Computed values

According to WC, Zn4Ni2Mn (space group R-3m) has an electronic density of states near the Fermi level (within about 0.2 eV) of 0.521 states/eV per atom, a spin polarisation in the vicinity of the Fermi level of -21.23 % and a highest spin moment of any atom of 3.388 Bohr magnetons.
According to GGA-PBEsol, SrCaCuAl (space group Cm) has a calculated electronic band gap of 0.00 eV.
At the r²SCAN level, RuTa3 (space group Immm) shows a λep of 0.278 and an electron mean free path at room temperature of 12.27 nm.
According to GGA-PBEsol, ordered YIn1.5Al1.5 (space group Pmmm) has an electronic density of states near the Fermi level (within about 0.2 eV) of 0.426 states/eV per atom, a Voigt–Reuss–Hill shear modulus of 46.71 GPa, a Young's modulus (Voigt–Reuss–Hill average) of 114.7 GPa, a Poisson's ratio (Hill) of 0.227, a longitudinal sound speed in the polycrystalline material of 4.741 km/s and a transverse elastic wave velocity in the polycrystal of 2.816 km/s.
At the DFT-LDA level, GeSi2 (space group Imma) (+1% uniaxial strain along [010], other dimensions held) shows a ΔE vs. the undeformed cell of 1.085 meV atom⁻¹ and a σ_uniaxial (tensile > 0) of 1.731 GPa.
At the r²SCAN level, PdSr2Se (space group R-3m) shows a formation enthalpy of -1.36 eV per atom.
According to SevenNet-0 (machine-learned potential), Ca3ZnO (space group Pm-3m) has a longitudinal sound speed in the polycrystalline material of 5.573 km/s, a transverse elastic wave velocity in the polycrystal of 3.065 km/s and a Debye temperature ΘD from the average sound velocity of 359.2 K.
According to r²SCAN, ordered Sn0.5Ge0.5 (space group P-6m2) (ε_[0001] = -2%, uniaxial) has a mean atomic volume of 28.4 Å3/atom.
According to PET-OMAD-S (machine-learned potential), Sn4Ge3Pb3 (space group R3m) has a mean atomic volume of 32.9 Å3/atom.
According to GGA-PBEsol, Te2SeSO8 (space group Cm) (+1% isotropic strain within the (010) plane) has a minimum optical phonon frequency ω_min at the Γ point (imaginary modes negative) of -58.54 cm⁻¹, an average electronic part of the relative permittivity of 4.678 and a long-wavelength refractive index n∞ averaged over polarisation directions of 2.163.
According to GGA-PBEsol, MoZr3Si2 (space group Fmm2) has a minimum optical phonon frequency ω_min at the Γ point (imaginary modes negative) of 130.6 cm⁻¹, a λep of 0.414 and an electron mean free path at room temperature of 4.175 nm.
According to GGA-PBEsol, PdSr2 (space group Fm-3m) has a Voigt–Reuss–Hill shear modulus of 11.38 GPa, a Young's modulus (Voigt–Reuss–Hill average) of 30.37 GPa, an elastic modulus C11 of 73.28 GPa, an elastic modulus C12 of 9.11 GPa, an elastic modulus C44 of 4.69 GPa and a Poisson's ratio (Hill) of 0.334.
According to r²SCAN, rock-salt InSe (space group Fm-3m) (+0.75% biaxial strain in the (001) plane) (remark: doubtful: the k-mesh, or the interpolation on it, may be too coarse; without LO-TO splitting) has a highest-frequency Γ mode without LO–TO splitting of 103 cm⁻¹. Experimentally, unstrained InSe (γ (3R), R3m) has a highest zone-centre phonon of 225 cm⁻¹ (single crystal, A1 nonpolar mode, Raman scattering).
According to HSE, V4WNb (space group F-43m) has a Poisson's ratio (Hill) of 0.332, a longitudinal sound speed in the polycrystalline material of 6.262 km/s, a transverse elastic wave velocity in the polycrystal of 3.138 km/s and a Debye temperature ΘD from the average sound velocity of 431.2 K.
According to GGA-PBEsol, TaTi3 (space group Cmcm) has an electronic density of states near the Fermi level (within about 0.2 eV) of 1.175 states/eV per atom.
According to DSH, Mg2STe (space group R3m) has a calculated Eg^dir of 2.866 eV.
According to HSE, LaPt4Zn (space group Cmmm) has a minimum optical phonon frequency ω_min at the Γ point (imaginary modes negative) of 59.61 cm⁻¹.
At the SOGGA level, HgCu2SiSTe2Se (space group Cm) (+1.2% [001]/[010] shear strain) shows a ΔE vs. the undeformed cell of 0.263 meV atom⁻¹ and a tangential stress of 0.297 GPa.
According to PET-OMat-S (machine-learned potential), Ag3ZnCa8 (space group P422) has a Voigt–Reuss–Hill shear modulus of 12.47 GPa, a Young's modulus (Voigt–Reuss–Hill average) of 32.48 GPa, a frequency of the highest optical mode at Γ in the computed cell of 167.2 cm⁻¹, a Poisson's ratio (Hill) of 0.302, a longitudinal sound speed in the polycrystalline material of 3.749 km/s and a transverse elastic wave velocity in the polycrystal of 1.996 km/s.
According to GGA-PBEsol, Zr2N (space group P-3m1) has a mean atomic volume of 16.0 Å3/atom.
According to DFT-LDA, hexagonal trilithium phosphide (space group P63/mmc) (under 12 GPa) has a mean atomic volume of 11.3 Å3/atom. In the lab, Li3P (P63/mmc) at ambient pressure shows a volume of 14.63 Å³/atom (167 K, diffraction).
According to TPSS, ordered CaSn0.5Ge0.5Se2 (space group P2/m) has a reciprocal of the direction-averaged inverse hole effective mass of 0.355 m₀.
At the GGA-PBEsol level, rutile-type ruthenium oxide (+5.4% [110]/[001] shear strain) shows a ħω_p (directional average) of 3.623 eV, a direction-averaged ρλ of 11.79 10⁻¹⁶ Ω m², a ΔE vs. the undeformed cell of 10.78 meV atom⁻¹ and a tangential stress of 6.237 GPa. In experiments on unstrained RuO2 (P42/mnm), the plasma energy is 5.22 eV (Drude term of Drude-Lorentz fit, bulk).
According to OFR2, RuMn2Si (space group F-43m) (remark: doubtful) has an electronic density of states near the Fermi level (within about 0.2 eV) of 0.305 states/eV per atom, an average band velocity magnitude at EF of 2.349 10⁵ m/s, a spin polarisation in the vicinity of the Fermi level of 89.95 % and a highest spin moment of any atom of 2.599 Bohr magnetons.